Calculated properties

Compound; Space group; Case; Method; Remark; Highest Γ-point phonon frequency [1/cm]; experimental value
monoclinic ordered Cd₀.₅Zn₀.₅S₀.₇₅Se₀.₂₅; Pm, monoclinic; -; Stillinger-Weber (force field); without LO-TO splitting; 434; -
trigonal Al₂NP; P3m1, trigonal; -; MACE-MPA-0 (machine-learned potential); without LO-TO splitting; 642; -
rhombohedral YAgO₂; R3̄m, rhombohedral; -; GGA-PBE; without LO-TO splitting; 448; -
trigonal BaSi₂; P3̄m1, trigonal; strained +1.5% in shear between [112̄0] and [0001]; GGA-PBE; without LO-TO splitting; 392; BaSi2 (orthorhombic, Pnma): highest zone-centre phonon 486 cm⁻¹ (film, Raman microscopy)
ordered MoSe₀.₅S₁.₅; -; 2D slab, +0.8% in-plane biaxial strain; CHGNet 0.3.0 (machine-learned potential); without LO-TO splitting; 401; -
hexagonal ordered InGa₀.₅Al₀.₅O₃; P6̄m2, hexagonal; +2% biaxial strain parallel to (112̄0), zero out-of-plane strain; GGA-PBEsol; without LO-TO splitting; 663; -
cubic NiCo₃Fe₄; Im3̄m, cubic; -; MEAM (force field); without LO-TO splitting; 306; -
2H-SiC; -; +1.5% biaxial strain parallel to (0001); GGA-PBEsol; without LO-TO splitting; 815; unstrained SiC (3-layer polytype, F-43m): highest zone-centre phonon 795 cm⁻¹ (Raman)
Sn3N4; P31c; -; GGA-PBEsol; without LO-TO splitting; 753; -
layered hexagonal AlN; P6₃/mmc, hexagonal; -; GGA-PBE; without LO-TO splitting; 675; AlN (F-43m): highest zone-centre phonon 646 cm⁻¹ (film, infrared spectroscopic ellipsometry)
rhombohedral Sc₂O₃; R3̄c, rhombohedral; -; r²SCAN; without LO-TO splitting; 649; Sc2O3 (Ia-3): highest zone-centre phonon 669 cm⁻¹ (powder, Raman)
hexagonal AlGa₂B₃N₆; P6̄, hexagonal; -; PET-OMAD-S+D3(BJ) (machine-learned potential); without LO-TO splitting; 1358; -
cubic GaWPt₂; Fm3̄m, cubic; -; GGA-PBEsol; without LO-TO splitting; 150; -
GeSb2Se2Te2; R3m; -; PET-MAD-S 1.6 (machine-learned potential); without LO-TO splitting; 176; -
hexagonal CrSi₂; -; at 3 GPa; optB88-vdW; without LO-TO splitting; 463; CrSi2 (P6422) at ambient pressure: highest zone-centre phonon 456 cm⁻¹ (single crystal, 295 K, circularly polarised Raman)
4H-Ge; P6₃/mmc, hexagonal; -; PET-MAD-S 1.6 (machine-learned potential); without LO-TO splitting; 289; Ge (Fd-3m): highest zone-centre phonon 300 cm⁻¹ (at room temperature, by Raman spectroscopy, on intrinsic Ge)
orthorhombic SnO₂; C222₁, orthorhombic; -; PET-OMat-S (machine-learned potential); without LO-TO splitting; 881; SnO2 (rutile (cassiterite), P42/mnm): highest zone-centre phonon 773 cm⁻¹ (Raman)
cubic NbC; Fm3̄m, cubic; constrained to the VC lattice; PET-OMAD-S (machine-learned potential); without LO-TO splitting; 811; -
B33 PtHf; -; -; r²SCAN; without LO-TO splitting; 157; -
marcasite-type RuSb₂; -; +1.5% biaxial strain parallel to (100); PET-OMat-S (machine-learned potential); without LO-TO splitting; 227; -
hexagonal SnAgNa₂; P6₃/mmc, hexagonal; -; MACE-MPA-0 (machine-learned potential); without LO-TO splitting; 164; -
tetragonal GeBi₂Se₂Te₂; I4̄m2, tetragonal; -; PET-OMat-S (machine-learned potential); without LO-TO splitting; 140; -
monoclinic ZnMnMgN₃; Cc, monoclinic; -; PET-OMat-S (machine-learned potential); without LO-TO splitting; 766; -
MoSeTe; -; 2D slab, +2.4% in-plane biaxial strain; GGA-PBEsol; without LO-TO splitting; 320; -
Hg2SeS; P-4m2; -; DFT-LDA; without LO-TO splitting; 237; -
rhombohedral ordered SnS₁.₇₅Se₀.₂₅; R3m, rhombohedral; -; GGA-PBE; without LO-TO splitting; 300; -
orthorhombic Ge₇C; Pmn2₁, orthorhombic; -; GGA-PBEsol; without LO-TO splitting; 551; -
tetragonal PbTiSr₂O₆; P4/mmm, tetragonal; -; GGA-PBE; without LO-TO splitting; 727; -
trigonal ordered GaAs₀.₅Sb₀.₅; P3m1, trigonal; -; r²SCAN; without LO-TO splitting; 253; -
In5AlN3As3; Cm; -; SevenNet-0 (machine-learned potential); without LO-TO splitting; 554; -
orthorhombic PdMoWSi₃; Amm2, orthorhombic; -; MACE-MPA-0 (machine-learned potential); without LO-TO splitting; 306; -
trigonal ordered CuIn₀.₅Al₀.₅O₂; P3̄m1, trigonal; +2% biaxial strain parallel to (101̄0), zero out-of-plane strain; GGA-PBEsol; without LO-TO splitting; 691; -